DFT results

LDA run on AlAs4Ga3 [Pm], +4.5% shear strain between [001] and [100] finished: effective mass of electrons = 0.06 mₑ
PET-OMAD-S (machine-learned potential) run on Nb2C [P-3m1] finished: V/N = 13.8 Å³ per atom
PET-OMat-S (machine-learned potential) run on A15 Nb3Pt [Pm-3n], +2% uniaxial strain along [110] finished: strain-induced change in total energy = 4.375 meV atom⁻¹, uniaxial stress (+ tensile, − compressive) = 3.947 GPa
PBEsol run on Al4As2PSb [Pm], -3% biaxial strain in the (001) plane (remark: without LO-TO splitting) finished: highest-frequency Γ mode without LO–TO splitting = 416 cm⁻¹
MEAM (force field) run on bcc Nb, -1% biaxial strain in the (001) plane finished: V/N = 17.9 Å³ per atom [expt.: unstrained Nb (Im-3m): volume 17.98 Å³/atom (diffraction)]
SevenNet-l3i5 (machine-learned potential) run on Fe2Ni2Pd3Pt [Pmm2], +1.6% biaxial strain in the (001) plane finished: strain-induced change in total energy = 4.534 meV atom⁻¹, mean in-plane normal stress in the tension-positive convention = 3.183 GPa
revPBE run on CoBr2, sheet, +0.8% uniaxial strain along a shortest lattice vector finished: conduction band minimum below the vacuum level = 5.49 eV
MS2 run on ScGaAlN3 [I4mm], -3% biaxial strain in the (001) plane, other dimensions held finished: harmonic mean of the directional hole effective masses = 0.341 mₑ, strain-induced change in total energy = 34.47 meV atom⁻¹, mean in-plane normal stress in the tension-positive convention = -19.43 GPa
PBEsol run on In2AsSb [P3m1] (remark: without LO-TO splitting) finished: highest-frequency Γ mode without LO–TO splitting = 202 cm⁻¹
PET-OMAD-S (machine-learned potential) run on SbNbSe4 [Cmmm] finished: lowest q = 0 optical phonon frequency ν_opt (minus sign if imaginary) = -102.3 cm⁻¹
PBE0@PBE run on 6H-SZn finished: theoretical energy gap = 3.94 eV [expt.: band gap 3.84 eV (6H)]
AM05 run on Ru2W [Fd-3m] (remark: doubtful: it includes the strain energy of another functional's geometry) finished: formation energy = 0.37 eV per atom
EAM (force field) run on FePd [P63/mmc] finished: single-crystal elastic constant C44 = 36.26 GPa, Poisson's ratio νH in the Hill approximation = 0.367, longitudinal acoustic velocity (polycrystalline average) = 4.686 km/s, vt (polycrystal) = 2.145 km/s, Debye temperature ΘD from the average sound velocity = 303.7 K
r²SCAN+D3(BJ) run on N11Na3V6 [P4bm], -3% uniaxial strain along [100], other dimensions held finished: harmonic mean of the directional hole effective masses = 1.604 mₑ, strain-induced change in total energy = 3.854 meV atom⁻¹, uniaxial stress (+ tensile, − compressive) = -2.991 GPa
PBE+D3 run on AlGa2InSb4 [R3m], -1% biaxial strain in the (11-20) plane finished: strain-induced change in total energy = 1.880 meV atom⁻¹, mean in-plane normal stress in the tension-positive convention = -0.988 GPa
MACE-MPA-0 (machine-learned potential) run on C2Hf2NTi [P-3m1] finished: single-crystal elastic constant C44 = 185.5 GPa, Poisson's ratio νH in the Hill approximation = 0.205, longitudinal acoustic velocity (polycrystalline average) = 6.782 km/s, vt (polycrystal) = 4.131 km/s, Debye temperature ΘD from the average sound velocity = 601.6 K
r²SCAN run on Ba2SrTi3O9 [Cmmm], -1.2% uniaxial strain along [100] finished: effective mass of electrons = 0.62 mₑ
PBE run on ZrSSe, sheet finished: ionization energy = 5.78 eV
r²SCAN run on Mo2TaW5 [Pm] (remark: doubtful: it includes the strain energy of another functional's geometry) finished: formation energy = -0.04 eV per atom
MACE-MPA-0 (machine-learned potential) run on Cd4MnSe5 [R3m] finished: bulk modulus = 41 GPa
r²SCAN run on Mo2NbTa2W [Cmm2], +1% biaxial strain in the (100) plane finished: lattice parameter along the a axis = 3.194 angstrom, cell parameter along the b axis = 4.669 angstrom, c lattice constant = 13.61 angstrom, density = 13.60 g/cm³, average nearest-neighbour interatomic distance = 2.768 angstrom, min. Nb–1NN distance = 2.776 angstrom
PBEsol run on CoNi2B3 [C2/m] finished: electronic density of states near the Fermi level (within about 0.4 eV) = 0.371 states/eV per atom
PBEsol run on Co2GePt2Si3 [Pm] finished: electronic density of states near the Fermi level (within about 0.2 eV) = 0.238 states/eV per atom
MACE-MPA-0 (machine-learned potential) run on LaO6SrTaZn [F-43m] finished: formation energy = -2.89 eV per atom